Computed values

| crystal | symmetry | case | functional | remark | result | observed |
|---|---|---|---|---|---|---|
| RbNCO | R3m | - | DFT (PBEsol) | - | low-frequency dielectric constant 4.2 | - |
| CH₆BF₄N₃ | R3m | under 1 GPa | HSE06+D3 | doubtful: the pseudopotential, basis or grid may have caused an error | mean atomic volume 8.5 Å^3/atom | CH6BF4N3 (R3m) at ambient pressure: volume 9.73 Å³/atom (diffraction) |
| SrMg5P4 | P-3m1 | - | DFT (PBEsol) | - | reciprocal of the direction-averaged inverse hole effective mass 0.306 m0 | - |
| Cu-Ag-Sn-In compound Cu₃Ag₃Sn₂In₂ | Pm | - | HSE06 hybrid DFT | - | enthalpy of formation 0.03 eV/atom | - |
| Mn2Ir4InAl | P4/mmm | - | DFT (PBEsol) | doubtful | magnetocrystalline anisotropy energy (positive for an easy axis) 1.195 meV atom⁻¹; magneto-crystalline anisotropy energy (MAE) per volume (positive values favour an easy axis) 13.43 MJ/m³ | - |
| Al7NP6 | R3m | on the lattice of Ga7NP6 | HSE06 hybrid DFT | - | calculated minimum direct band gap 1.556 eV | - |
| Si7C3 | Cm | - | r2SCAN meta-GGA | - | density of states N(E) averaged over approximately E_F ± 0.2 eV 0.112 states/eV per atom | - |
| SnTaO3 | C2 | +1.6% biaxial strain in the (100) plane | DFT (PBEsol) | - | mean atomic volume 17.0 Å^3/atom | unstrained SnTaO3 (Pm-3m): volume 11.68 Å³/atom (diffraction) |